1. GeHf3O8 [P3]: HSE06@PBE calculated band-gap energy 6.20 eV
2. PbZrO3 [P4mm]: mBJ calculated band-gap energy 3.27 eV
3. In5GaP6 [P3m1], uniaxial [0001] strain of +1.5%, laterally clamped: PBE+D4 calculated band-gap energy 0.43 eV
4. KAu3S2 [C2/m], under biaxial strain of -1.5% in the (001) plane: HSE06@PBE calculated band-gap energy 2.09 eV
5. Hf3TiAl2C2 [P-3m1]: PBE calculated band-gap energy 0.00 eV
6. CdZnS2 [P3m1]: GW (G0W0 from LDA) calculated band-gap energy 2.33 eV
7. CdZn3Te4 [P-43m]: TPSS calculated band-gap energy 1.30 eV
8. Mg3Hg3S4Se2 [Cm]: PBEsol calculated band-gap energy 0.40 eV
9. Na2CO3 [C2/m], +3% uniaxial strain along [001]: mBJ calculated band-gap energy 7.45 eV
10. beta-Si3N4 [P63/m], started as P63: HSE06 calculated band-gap energy 5.78 eV [experiment: Si3N4 (amorphous): band gap = 5.0 eV (approximate value)]
11. Nb4V2C3 [C2/m]: r²SCAN calculated band-gap energy 0.00 eV
12. AgCu4NiSn2 [Amm2], under biaxial strain of +0.5% in the (100) plane: PBE calculated band-gap energy 0.00 eV
13. GaAlO3 [R32]: HSE06@PBE calculated band-gap energy 5.80 eV [experiment: GaAlO3 (alloy, R-3c): band gap = 6.45 eV (film, XPS energy-loss onset)]
14. LiH2N [I-4]: PBE+D3 calculated band-gap energy 3.36 eV
15. cobalt blue (CoAl2O4), under biaxial strain of +3.6% in the (001) plane: HSE06 calculated band-gap energy 4.95 eV [experiment: CoAl2O4 (Fd-3m): band gap = 3.9 eV (powder, nanostructure, diffuse reflectance)]
16. rhombohedral BiAlO3 [R3c], uniaxial [0001] strain of +2.4%: HSEsol calculated band-gap energy 4.15 eV
17. HfVNb2Si8 [Imm2]: r²SCAN calculated band-gap energy 0.00 eV
18. CuAl5 [R-3c]: r²SCAN+rVV10 calculated band-gap energy 0.00 eV
19. WReO6 [P4/mbm]: PBEsol calculated band-gap energy 0.00 eV
20. PtNiGeSi [P4mm]: LDA calculated band-gap energy 0.00 eV
21. Ga3PAs2 [Imm2], -2.25% uniaxial strain along [001], other dimensions held: HSE06@PBE calculated band-gap energy 1.47 eV
22. Nb3Te4 [P63/m], (0001) in-plane biaxial strain of +1.5%, no out-of-plane cell relaxation: PBEsol calculated band-gap energy 0.00 eV [experiment: unstrained Nb3Te4 (Nb3Te4 type, P63/m): band gap = 0 eV (a metal, no gap)]
23. Pr2O3 [P-3m1]: PBEsol calculated band-gap energy 0.00 eV [experiment: band gap = 3.9 eV (single crystal, optical absorption edge)]
24. PbS [I4/mmm]: r²SCAN0 calculated band-gap energy 1.77 eV [experiment: PbS (galena, Fm-3m): band gap = 0.4 eV]